Formula & Space group & System & expt. & Theory & Remark & Calculated band gap [eV] \\
\hline
InAlGa2TeSe3 & Cm & under biaxial strain of +0.8% in the (100) plane & - & rVV10 & - & 0.20 \\
RbAg2RhF6 & R-3 & - & - & r2SCAN meta-GGA & - & 2.13 \\
MgCuAl & P-62m & - & - & HSEsol+SOC & - & 0.00 \\
CrB-type scandium monosilicide & - & uniaxial strain ∥ [010]: -1% & unstrained ScSi (Cmcm): band gap 0 eV (metallic, no gap) & HISS & - & 0.00 \\
Si7C & I-42m & at a pressure of 5 GPa & - & HSE06 hybrid DFT & - & 0.93 \\
LaHgHfBi3 & P2_1/m & - & - & r2SCAN-L & - & 0.00 \\
ordered RuAs1.5P0.5 & Pm & - & - & HSE06 hybrid DFT & - & 0.85 \\
Nb3VS10 & Pm & - & - & evGW0@r2SCAN & - & 1.17 \\
CdInAsS & R3m & uniaxial strain ∥ [0001]: +1.5% & - & HSE06 hybrid DFT & - & 0.79 \\
tetragonal perovskite SRO & I4/mcm & +2% strain along [001], no Poisson relaxation & unstrained SrRuO3 (Pnma): band gap 0 eV (a metal, no gap) & HSE06 hybrid DFT & - & 0.00 \\
Sc2CSb & P6_3/mmc & - & - & HSE06 hybrid DFT & - & 0.00 \\
MgPbZnSe3 & P3m1 & - & - & HSE06 hybrid DFT & - & 1.77 \\
HfZrAuAg & P4mm & - & - & HSE06 hybrid DFT & - & 0.00 \\
wurtzite indium antimonide & - & +1.5% strain along [0001], no Poisson relaxation & unstrained InSb (zinc blende, F-43m): band gap 0.23 eV (literature experimental data extrapolated to 0 K) & PBE0 & - & 0.83 \\
Al3N2P & P3m1 & +1.5% [0001]/[11-20] shear strain & - & r2SCAN-L & - & 0.00 \\
HgBe3S2Se2 & Cmm2 & - & - & GW (G0W0 from PBEsol) & - & 2.81 \\
BeMg3S4 & I-42m & - & - & DFT-LDA & - & 3.34 \\
SnSi2Ge3 & Cm & +2% biaxial strain in the (001) plane, other dimensions held & - & r2SCAN meta-GGA & - & 0.31 \\
KTlS & P3m1 & - & - & DD-RSH-CAM & - & 2.79 \\
PdNi2Ga & P4/mmm & under biaxial strain of +0.8% in the (110) plane & - & DFT (PBEsol) & - & 0.00 \\
Mn3Ge & I4/mmm & under biaxial strain of -1% in the (100) plane & unstrained Mn3Ge (phase not stated): band gap 0 eV (a metal, no gap) & DFT-LDA & not the ground state & 0.00 \\
In5Sn & C2/m & - & - & HSE06 hybrid DFT & - & 0.00 \\
Mg2Ga & P6_3/mmc & - & - & LDA (VWN)+SOC & - & 0.00 \\
SrAcGaO4 & I4mm & - & - & HISS+SOC & - & 5.47 \\